| Compound | Space group | System | Functional | Cell volume per atom [Å3/atom] | measured |
|---|---|---|---|---|---|
| Ag3P11 | Cm | at 1.5 GPa | PET-OMAD-S (machine-learned potential) | 19.3 | Ag3P11 (Cm) at ambient pressure: volume 20.31 Å³/atom (diffraction) |